{"formula": "antiperovskite La3InC", "xc": "PET-OMat-S (machine-learned potential)", "longitudinal acoustic velocity (polycrystalline average) [km/s]": 3.994, "polycrystalline transverse sound velocity [km/s]": 2.368, "θ_D from elastic constants [K]": 254.8}
{"formula": "tetragonal HfZrB2", "sg": "P4/mmm", "xc": "PBE", "D(E) averaged from about 0.2 eV below to about 0.2 eV above E_F [states/eV per atom]": 0.573, "mean Fermi speed [10⁵ m/s]": 6.437}
{"formula": "tetragonal FeCoNi6", "sg": "P4/mmm", "xc": "MEAM (force field)", "mean atomic volume [A^3/atom]": 11.1}
{"formula": "tetragonal Sr2AlTaO6", "sg": "P4/mmm", "xc": "HSE06", "theoretical electronic band gap [eV]": 2.35}
{"formula": "trigonal Ti3W3Al2C4", "sg": "P-3m1", "xc": "PET-MAD-S 1.6 (machine-learned potential)", "formation energy per atom [eV per atom]": -0.53}
{"formula": "tetragonal ScLuAl2O6", "sg": "I-42m", "xc": "PBEsol", "mean atomic volume [A^3/atom]": 9.6}
{"formula": "hexagonal W3AlC2", "sg": "P63/mmc", "xc": "LDA", "D(E) averaged from about 0.4 eV below to about 0.4 eV above E_F [states/eV per atom]": 0.652}
{"formula": "BaSrZr2O6", "sg": "Imm2", "case": "at 16 GPa", "xc": "r²SCAN", "mean atomic volume [A^3/atom]": 13.3}
{"formula": "monoclinic Sn4SSeTe2", "sg": "Pm", "case": "on the lattice of Pb4SSeTe2", "xc": "r2SCAN+rVV10", "theoretical minimum direct band gap [eV]": 0.630}
{"formula": "tetragonal HfGeSi2O8", "sg": "I-4m2", "case": "+1% biaxial strain in the (110) plane", "xc": "HSE06@PBE", "theoretical minimum direct band gap [eV]": 3.123}
{"formula": "TiCo2Hg", "sg": "Fm-3m", "xc": "PBE", "ρ [g/cm^3]": 10.93, "mean NN distance [Å]": 2.624, "a-axis length [Å]": 6.060, "⟨d⟩ from the Hg site to its 8 NNs [Å]": 2.624}
{"formula": "rhombohedral Hf2Ti2C3N", "sg": "R-3m", "case": "-1.5% uniaxial strain along [0001]", "xc": "PBE", "D(E) averaged from about 0.2 eV below to about 0.2 eV above E_F [states/eV per atom]": 0.150, "strain energy E_s [meV atom⁻¹]": 3.577, "σ_uniaxial (tensile > 0) [GPa]": -6.699}
{"formula": "LaB2O4Cl", "sg": "P-1", "case": "at 12 GPa", "xc": "HSE06@PBE", "theoretical electronic band gap [eV]": 7.57}
{"formula": "monoclinic NaFeO2", "sg": "C2/m", "case": "-1% biaxial strain in the (001) plane", "xc": "PBEsol", "remark": "doubtful", "average of the two in-plane principal stresses (tension taken as positive) [GPa]": -3.047}
{"formula": "orthorhombic Au2InAl3", "sg": "Fmm2", "xc": "optB88-vdW", "theoretical electronic band gap [eV]": 0.00}
{"formula": "AgCo", "sg": "P-6m2", "case": "on the lattice of RhCo", "xc": "PBEsol", "magnetic moment [Bohr magnetons per atom]": 0.81}
{"formula": "monoclinic WGeSiO6", "sg": "P2", "case": "+1% biaxial strain in the (001) plane", "xc": "PET-MAD-S 1.6 (machine-learned potential)", "mean atomic volume [A^3/atom]": 15.7}
{"formula": "orthorhombic TiSi", "sg": "Cmmm", "case": "started as Amm2", "xc": "PBEsol", "D(E) averaged from about 0.2 eV below to about 0.2 eV above E_F [states/eV per atom]": 0.541}
{"formula": "Ti2S2Se", "case": "sheet", "xc": "PBEsol", "electron work function [eV]": 4.69}
{"formula": "tetragonal SrCuSnO4", "sg": "I4mm", "case": "on the lattice of CaCuSnO4", "xc": "PBEsol", "theoretical electronic band gap [eV]": 0.00}
{"formula": "MgTe2", "sg": "R-3m", "xc": "PBEsol", "ρ [g/cm^3]": 4.789, "mean NN distance [Å]": 2.835, "a-axis length [Å]": 4.503, "lattice parameter c [Å]": 16.56, "mean first-shell distance at the Te site [Å]": 2.784}
{"formula": "CdTe", "sg": "P6422", "xc": "PBE+D3", "mean atomic volume [A^3/atom]": 30.6, "measured": "CdTe (F-43m): volume = 34.01 Å³/atom (diffraction)"}
{"formula": "triclinic ScInGeSiO7", "sg": "P1", "xc": "LDA", "mean atomic volume [A^3/atom]": 11.9}
{"formula": "Heusler MnCo2Ga", "sg": "Fm-3m", "xc": "LDA", "D(E) averaged from about 0.2 eV below to about 0.2 eV above E_F [states/eV per atom]": 0.604, "mean Fermi speed [10⁵ m/s]": 1.963, "electron spin polarization in an energy window around E_F [%]": 62.33, "maximum site-projected spin moment [μ_B]": 2.930, "measured": "ordered moment = 3 μB (L21, for Mn)"}
{"formula": "ZnNi2O4", "sg": "Fd-3m", "case": "spins alternating (001) planes", "xc": "PBE", "D(E) averaged from about 0.4 eV below to about 0.4 eV above E_F [states/eV per atom]": 0.572, "maximum site-projected spin moment [μ_B]": 0.756, "total energy minus that of the run with ferromagnetic starting moments [meV per Ni atom]": 24.49}
{"formula": "rhombohedral Mn6CoHgO12", "sg": "R-3", "xc": "PBE+U", "maximum site-projected spin moment [μ_B]": 3.950}
{"formula": "rhombohedral RuCo3GeSi3", "sg": "R3", "case": "+1.6% uniaxial strain along [11-20], other dimensions held", "xc": "PBE", "magnetic moment [Bohr magnetons per atom]": 0.12}
{"formula": "tetragonal Na2TaNbO6", "sg": "P4/m", "xc": "SevenNet-l3i5 (machine-learned potential)", "mean atomic volume [A^3/atom]": 12.4}
{"formula": "trigonal Hf2VCN2", "sg": "P-3m1", "xc": "TPSS", "remark": "doubtful", "D(E) averaged from about 0.2 eV below to about 0.2 eV above E_F [states/eV per atom]": 0.442}
{"formula": "A7 Sb", "xc": "revTPSS", "mean atomic volume [A^3/atom]": 30.2, "measured": "volume = 29.96 Å³/atom (4 K, diffraction)"}
{"formula": "rhombohedral YSc5In2N8", "sg": "R3m", "case": "+3% uniaxial strain along [11-20]", "xc": "SevenNet-l3i5+D3(BJ) (machine-learned potential)", "mean atomic volume [A^3/atom]": 12.2}
{"formula": "orthorhombic LuScInN3", "sg": "Imm2", "xc": "PBEsol", "lowest optical phonon frequency at Γ (imaginary shown as negative) [1/cm]": 107.5, "average electronic part of the relative permittivity": 9.600, "long-wavelength index of refraction (isotropic average)": 3.098}